Simulation summary

According to PET-OMat-S (machine-learned potential), ordered Ta0.5Nb0.5P [Imm2, #44] has a lowest zone-center optical phonon frequency (negative if imaginary) of 59.42 cm-1.

According to DFT (PBEsol), vacancy-ordered double perovskite Rb2SnCl6 [Fm-3m] (-1.5% uniaxial strain along [110]) has a lowest zone-center optical phonon frequency (negative if imaginary) of 12.96 cm-1, a direction-averaged optical dielectric constant of 2.982 and a directionally averaged long-wavelength refractive index of 1.727. Experimentally, unstrained Rb2SnCl6 (Fm-3m) has a refractive index of 1.665 (powder, at 589 nm, grain immersion in white light).